compound & symmetry & theory & atomic volume [Å3/atom] & measured \\
\hline
Ag & Fm-3m & DFT (r2SCAN) & 17.3 & volume 16.87 Å³/atom (diffraction) \\
hexagonal-diamond Ge & P63/mmc & PET-OMAD-S (machine-learned potential) & 22.8 & Ge (Fd-3m): volume 22.64 Å³/atom (298 K, diffraction) \\